crystal & space group & system & functional & remark & result & experiment \\
\hline
BeHgZn2S4 & I-42m & - & DFT (PBEsol) & without LO-TO splitting & highest Γ-point phonon frequency 550 cm-1 & - \\
tetragonal intermetallic BaCa$_{2}$Mg & No. 123 & - & HISS+SOC & - & calculated band-gap energy 0.0 eV & - \\
orthorhombic strontium manganese oxide Sr$_{2}$MnO$_{3}$ & No. 71 & in the Sr$_{2}$CuO$_{3}$ lattice & DFT (LDA) & - & magnetic moment 0.5 μB/atom & - \\
monoclinic potassium gold oxide KAuO$_{2}$ & No. 12 & - & SevenNet-0+D3(BJ) (machine-learned potential) & - & lowest optical-branch frequency at the BZ center (negative for an imaginary mode) 85.62 cm-1 & - \\
monoclinic ordered PbSnS$_{1.5}$Se$_{0.5}$ & No. 8 & - & DFT (LDA) & doubtful: the gap is so narrow that the bands may be crossed or inverted & calculated band-gap energy 0.1 eV & - \\
orthorhombic Ca$_{2}$AgAuCu$_{2}$Si$_{4}$ & No. 21 & - & PET-OMat-S (machine-learned potential) & - & transverse sound velocity v$_{t}$ of the polycrystalline aggregate 2.714 km/s; elastic-constant Debye temperature T$_{D}$ 345.0 K & - \\
PdSe2 & Pa-3 & - & hybrid DFT (HSE06) & - & calculated band-gap energy 0.0 eV & PdSe2 (Pbca): band gap 0.4 eV (powder, resistivity) \\
monoclinic potassium actinium yttrium selenide K$_{2}$AcYSe$_{4}$ & No. 10 & - & DSH & - & calculated minimum direct energy gap 3.793 eV & - \\
cubic yttrium nickel antimonide YNiSb & No. 216 & - & DFT (LDA) & - & enthalpy of formation -1.0 eV/atom & - \\
InGaSTe & P-3m1 & - & r²SCAN+D3(BJ) & - & lowest optical-branch frequency at the BZ center (negative for an imaginary mode) 19.66 cm-1 & - \\
monoclinic cadmium hafnium oxide Cd$_{2}$HfO$_{4}$ & No. 12 & - & hybrid DFT (HSE06) & - & calculated band-gap energy 3.3 eV & - \\
tetragonal YAuOSe & No. 129 & - & revPBE0 & - & calculated band-gap energy 2.1 eV & - \\